First-principles data

| compound | space group | case | functional | computed band gap [eV] | experimental value |
|---|---|---|---|---|---|
| monoclinic Ca₂MoO₅ | C2 | 3 GPa | DFT-HSE06 | 4.5 | - |
| tetragonal CaCu₃Si | I4mm | - | HISS | 0.0 | - |
| orthorhombic Cu₃MoN₄ | Pmn2₁ | - | DFT-HSE06 | 0.0 | - |
| yavapaiite-type BaGeP₂O₈ | - | - | M11 | 11.9 | - |
| AgGaGeSe4 | I-4 | on the lattice of AgGaSiSe4 | SG4 | 1.2 | unstrained Ag0.5Ga0.5Ge0.5Se2 (alloy, I-42d): band gap 1.86 eV |
| orthorhombic Ti₂SnGeO₈ | Cmmm | same cell size and shape as Hf₂SnGeO₈ | evGW0@r2SCAN | 3.0 | - |
| Mo | Im-3m | +1.6% biaxial strain in the (111) plane, other dimensions held | DFT (LDA) | 0.0 | unstrained Mo (Im-3m): band gap 0 eV (a metal, no gap) |
| monoclinic Ge₂S₃Se | Pm | -1% isotropic strain within the (100) plane | B1WC | 0.9 | - |
| hexagonal molybdenum dinitride (MoN₂) | P6̄m2 | -3% isotropic strain within the (0001) plane | SCAN | 0.9 | - |
| molybdenum trioxide-II | P2₁/m | +4.5% biaxial strain parallel to (001), zero out-of-plane strain | DFT-HSE06 | 3.8 | unstrained MoO3 (α): band gap 3.0 eV (approximate, reported values vary from 2.7 to 3.2 eV) |
| tetragonal AgHg₂InSe₄ | I4̄2m | - | r2SCAN+D3(BJ) | 0.0 | - |
| tetragonal MgCd₃Te₄ | I4̄2m | - | evGW@r2SCAN | 2.4 | - |